DFT results

When XeBr<sub>2</sub> (xenon dibromide) (space group I4/mmm, no. 139) is calculated with r2SCAN+D4 (remark: doubtful), the electron band mass is 0.71 mₑ.
When the Pr-Ag-Al compound PrAgAl<sub>3</sub> (space group I4mm, no. 107) is calculated with PET-OMat-S (machine-learned potential), the bulk modulus K is 77 GPa.
We ran rev-vdW-DF2 on Hf<sub>2</sub>VS<sub>2</sub>Se<sub>4</sub> (space group P3m1, no. 156) (fixed Hf<sub>2</sub>TaS<sub>2</sub>Se<sub>4</sub> cell) and found that its mean NN distance is 2.564 angstrom and its mean bond length between the V site and its 6 nearest neighbours is 2.496 angstrom.
When Lu<sub>2</sub>NBi (space group P4/nmm, no. 129) is calculated with SevenNet-l3i5 (machine-learned potential) (remark: without LO-TO splitting), the highest phonon wavenumber at q = 0 (without LO–TO splitting) is 487 cm⁻¹.
When HgCd<sub>3</sub>Se<sub>2</sub>Te<sub>2</sub> (space group R3m, no. 160) (-3% biaxial strain parallel to (10-10)) is calculated with r2SCANh, the calculated min. direct gap is 0.652 eV.
When Hg2SiTe4 (space group I-42m) is calculated with PBEsol, the cell volume per atom is 33.1 Å³/atom.
We ran PBEsol on the Ba-Sn compound BaSn<sub>2</sub> (space group P6/mmm, no. 191) and found that its density of states N(E) averaged over approximately E<sub>F</sub> ± 0.2 eV is 0.476 states/eV per atom.
When the potassium sodium thallium chloride KNaTl<sub>2</sub>Cl<sub>8</sub> (space group I-4, no. 82) is calculated with GLLB-SC (remark: doubtful), the hole effective mass (harmonic mean over directions) is 3.036 mₑ.
When CrAsSiO (space group Pmmn, no. 59) (↑↓↑↓ spin order) is calculated with MS0 (remark: doubtful: the cell may not be fully relaxed), the density of states N(E) averaged over approximately E<sub>F</sub> ± 0.4 eV is 0.269 states/eV per atom and the highest spin moment of any atom is 3.576 Bohr magnetons.
When the yttrium manganese gallium boride Y<sub>2</sub>Mn<sub>2</sub>Ga<sub>2</sub>B (space group C2/m, no. 12) (+0.5% biaxial strain parallel to (100)) is calculated with r2SCAN+SOC, the calculated bandgap is 0.00 eV.
When C<sub>2</sub>H<sub>12</sub>Ga<sub>2</sub>N<sub>2</sub> (space group P2<sub>1</sub>/c, no. 14) (under 8 GPa) is calculated with r2SCAN+D3(BJ), the hole effective mass (harmonic mean over directions) is 1.460 mₑ.
We ran r2SCAN on the iron aluminum boride FeAl<sub>2</sub>B<sub>2</sub> (space group P4/mbm, no. 127) and found that its bulk modulus K is 204 GPa.
When the Fe-Ru-In-Ga compound Fe<sub>2</sub>Ru<sub>4</sub>InGa (space group P4/mmm, no. 123) is calculated with SevenNet-l3i5 (machine-learned potential), the softest optical mode frequency at q = 0 (negative if unstable) is 17.95 cm⁻¹.
When the Ti-Co-Pt compound TiCo<sub>6</sub>Pt<sub>5</sub> (space group Cmmm, no. 65) is calculated with rVV10, the net magnetization is 0.81 μB per atom.
We ran HSE06 on Al2Ge3 (space group Fmmm) and found that its cell volume per atom is 17.7 Å³/atom.
When the Ba-Ni-Mn compound Ba<sub>6</sub>NiMn (space group P-31c, no. 163) is calculated with PET-OMat-S (machine-learned potential) (remark: not the ground state), the bulk modulus K is 11 GPa.
When MgTlO<sub>6</sub>I (space group P312, no. 149) is calculated with PBEsol (remark: without LO-TO splitting), the highest phonon wavenumber at q = 0 (without LO–TO splitting) is 680 cm⁻¹.
When the cadmium mercury zinc sulfide Cd<sub>2</sub>HgZnS<sub>4</sub> (space group Pm, no. 6) (-3% biaxial strain parallel to (001)) is calculated with SevenNet-l3i5+D3(BJ) (machine-learned potential), the strain energy is 10.10 meV per atom and the direction-averaged in-plane stress σ<sub>ip</sub> (positive for tension) is -2.260 GPa.
We ran HSE06 on the strontium cadmium fluoride SrCdF<sub>4</sub> (space group I4<sub>1</sub>/a, no. 88) and found that its calculated min. direct gap is 6.566 eV.
When ScNiCr2O6 (space group R3) is calculated with WC, the density of states N(E) averaged over approximately E<sub>F</sub> ± 0.2 eV is 0.518 states/eV per atom, the DOS spin polarization near E<sub>F</sub> is 99.99 % and the highest spin moment of any atom is 2.413 Bohr magnetons.
We ran HSE06 on Cd<sub>4</sub>SeSPo<sub>2</sub> (space group C2, no. 5) and found that its cell volume per atom is 32.3 Å³/atom.
When the Ti-Co-Ir-Pt compound TiCoIrPt (space group P4<sub>2</sub>22, no. 93) is calculated with r2SCAN, the net magnetization is 0.47 μB per atom.
When Hf<sub>9</sub>Cd<sub>3</sub>CN<sub>2</sub> (space group P-3m1, no. 164) is calculated with PBEsol, the density of states N(E) averaged over approximately E<sub>F</sub> ± 0.4 eV is 0.506 states/eV per atom.
When C<sub>8</sub>H<sub>12</sub> (space group C2/c, no. 15) (under 6 GPa) is calculated with r2SCAN+D3(BJ), the a-axis length is 13.46 angstrom, the lattice parameter b is 5.430 angstrom, the c-axis length is 7.866 angstrom, the D<sub>calc</sub> is 1.433 g/cc, the mean NN distance is 1.119 angstrom and the distance from carbon to the closest atom in its first coordination shell is 1.074 angstrom. When C8H12 (C2/c) is measured, b = 6.072 Å (103 K, diffraction, on the paper's own axes).
We ran PBEsol on MnAlGe (manganese aluminum germanide) (space group Pmmn, no. 59) (↑↓↑↓ spin order) and found that its density of states N(E) averaged over approximately E<sub>F</sub> ± 0.4 eV is 0.844 states/eV per atom and its highest spin moment of any atom is 2.000 Bohr magnetons. As measured, MnAlGe (P4/nmm) has an ordered moment of 1.4 μB (powder, for Mn, neutron diffraction).
When the manganese hafnium silicide Mn<sub>2</sub>Hf<sub>3</sub>Si<sub>4</sub> (space group C2/m, no. 12) (+2.25% biaxial strain in (001), no Poisson relaxation) is calculated with r2SCAN, the mean NN distance is 2.436 angstrom, the distance from manganese to the closest atom in its first coordination shell is 2.271 angstrom and the longest Mn–X distance (X = first-shell neighbor) is 2.356 angstrom.
When the Cu-Pb compound Cu<sub>6</sub>Pb (space group R-3m, no. 166) is calculated with WC, the cell volume per atom is 13.8 Å³/atom.
When the Ta-W compound Ta<sub>2</sub>W<sub>5</sub> (space group R-3m, no. 166) is calculated with HSE06, the C<sub>33</sub> is 406.8 GPa, the C<sub>44</sub> is 137.5 GPa, the Poisson's ratio ν<sub>H</sub> in the Hill approximation is 0.309, the isotropic aggregate V<sub>P</sub> is 4.967 km/s, the v<sub>t</sub> (polycrystal) is 2.611 km/s and the Debye temperature (elastic) is 342.5 K.
When Sc<sub>4</sub>CPb<sub>2</sub> (space group I4/mmm, no. 139) is calculated with HSE06, the C<sub>44</sub> is 30.49 GPa, the Poisson's ratio ν<sub>H</sub> in the Hill approximation is 0.240, the isotropic aggregate V<sub>P</sub> is 4.715 km/s, the v<sub>t</sub> (polycrystal) is 2.756 km/s and the Debye temperature (elastic) is 327.2 K.
We ran r2SCAN on the Co-Pd compound CoPd<sub>5</sub> (space group Cmmm, no. 65) (under 2.5 GPa) and found that its longest Co–X distance (X = first-shell neighbor) is 2.721 angstrom and its relative volume change is -1.318 %.
We ran PBEsol on In<sub>2</sub>Al<sub>6</sub>Sb<sub>5</sub>As<sub>3</sub> (space group P3m1, no. 156) (-1% biaxial strain parallel to (0001)) and found that its cell volume per atom is 27.7 Å³/atom.
We ran vdW-DF-C09 on CoAlY (space group Pnma) and found that its density of states N(E) averaged over approximately E<sub>F</sub> ± 0.4 eV is 0.745 states/eV per atom.